## L10 CuPd
MEAM (force field) results
average volume per atom: 12.7 Å^3/atom
observed: CuPd (Pm-3m): volume = 13.34 Å³/atom (diffraction)

## Mo3Ti (space group Pm-3n)
PET-OMat-S (machine-learned potential) results
average volume per atom: 16.0 Å^3/atom

## Ca3BN3 (space group P4/mmm), -2.4% biaxial strain in the (001) plane
SevenNet-l3i5 (machine-learned potential) results
average volume per atom: 14.4 Å^3/atom
observed: unstrained Ca3BN3 (P4/mmm): volume = 14.78 Å³/atom (diffraction)

## Co1 Ru1 Si1 (space group F-43m)
PET-OMat-S (machine-learned potential) results
average volume per atom: 13.8 Å^3/atom

## AuGa2 (space group Fm-3m), +1.2% uniaxial strain along [001]
WC results
average volume per atom: 19.1 Å^3/atom
observed: unstrained AuGa2 (Fm-3m): volume = 18.57 Å³/atom (diffraction)

## B32 NaIn
DFT-PBEsol results
average volume per atom: 24.4 Å^3/atom
observed: volume = 24.63 Å³/atom (diffraction)

## Ni1 Ru1 (space group R-3m)
SevenNet-l3i5 (machine-learned potential) results
average volume per atom: 12.7 Å^3/atom

## Ag1 Sc1 Se2 (space group P-3m1), (0001)-plane biaxial strain: +1.5%
DFT-PBEsol results
average volume per atom: 21.2 Å^3/atom